Simulation summary

r2SCAN run on InGaSe₃ [P6₃/mmc] finished: shear modulus (Hill average) = 21.25 GPa, Young's modulus (Hill average) = 57.44 GPa, elastic constant C11 = 89.30 GPa, elastic constant C12 = 68.66 GPa, elastic constant C13 = 36.97 GPa, elastic constant C33 = 116.3 GPa
HSE06 run on BaCaTi₂O₆ [P4/mmm] finished: calculated smallest direct gap = 3.308 eV
PBEsol run on Sc₅InN₆ [P2/m] finished: mean electron mass = 0.25 electron masses
vdW-DF2 run on Cd₂SSe [R3m], under +3.6% shear between [11-20] and [0001] finished: energy relative to the unstrained cell = 1.288 meV/atom, shear stress = 0.387 GPa
PET-MAD-S 1.6+D3(BJ) (machine-learned potential) run on rutile magnesium difluoride [P4₂/mnm] finished: volume = 10.7 Å³ per atom [experiment: volume 10.88 Å³/atom (diffraction)]
r2SCAN run on SiGe₅Sb₈ [Pm] finished: energy of formation = 0.32 eV per atom
LDA run on Li8TiGeO8 [Amm2] finished: calculated smallest direct gap = 4.348 eV
GLLB-SC run on Ba₂SnGeSe₄, 2D form finished: hole mass (harmonic mean over directions) = 0.258 m_e
PBEsol run on Ti₃Ta₃Al₂C₄ [P-3m1] finished: density of states within about 0.4 eV of the Fermi level = 0.313 states/eV per atom
GW (G0W0@PBE) run on Al2AsSb [R3m] (remark: doubtful: the k-mesh, or the interpolation on it, may be too coarse) finished: calculated smallest direct gap = 1.153 eV
MACE-MPA-0 (machine-learned potential) run on Ni₄Sb₃S₅ [R3] finished: volume = 17.1 Å³ per atom
PBE run on PbGe₂Se₃ [P-3m1], under biaxial strain of +0.8% in the (0001) plane finished: energy relative to the unstrained cell = 0.815 meV/atom, mean in-plane stress, positive in tension = 0.695 GPa
PBE+U run on Eu₂CdP₂ [Cmc2₁] finished: lattice constant a = 4.319 Å, lattice constant b = 16.44 Å, lattice constant c = 7.463 Å [experiment: a = 4.298 Å (single crystal, 200 K, single-crystal X-ray diffraction, on the paper's own axes)]
PW91 run on NaCd [Pmmn] finished: density of states within about 0.2 eV of the Fermi level = 0.429 states/eV per atom
PBEsol run on HfZrNbN₃ [Imm2] finished: density of states within about 0.2 eV of the Fermi level = 0.318 states/eV per atom
PBE run on Y₆ScInN₈ [C2/m], +0.75% uniaxial strain parallel to [001] finished: mean electron mass = 0.27 electron masses